Simulation summary

1. C8H12S4 [P-1]: rVV10 mean atomic volume 10.9 Å³ per atom
2. tetragonal WCr2PtC [P4/mmm, No. 123], -0.5% equibiaxial strain in (001): DFT (r2SCAN) mean atomic volume 12.6 Å³ per atom
3. trigonal InGaP2 [P3m1, No. 156]: DFT-PBEsol mean atomic volume 22.7 Å³ per atom
4. rhombohedral Sr2MgAsPO8 [R3m, No. 160]: MACE-MPA-0 (machine-learned potential) mean atomic volume 13.1 Å³ per atom
5. triclinic C5H16N2O10P2 [P-1, No. 2], P = 1 GPa: DFT (LDA) mean atomic volume 7.8 Å³ per atom [measured: C5H16N2O10P2 (P-1) at ambient pressure: volume 8.76 Å³/atom (193 K, diffraction)]
6. tetragonal CaCu2Sn2 [I4/mmm, No. 139]: SevenNet-0 (machine-learned potential) mean atomic volume 21.7 Å³ per atom
7. RuCoPbO6 [P312]: DFT-PBEsol mean atomic volume 12.0 Å³ per atom
8. orthorhombic MgHF [Pmn21, No. 31]: DFT (r2SCAN) mean atomic volume 10.4 Å³ per atom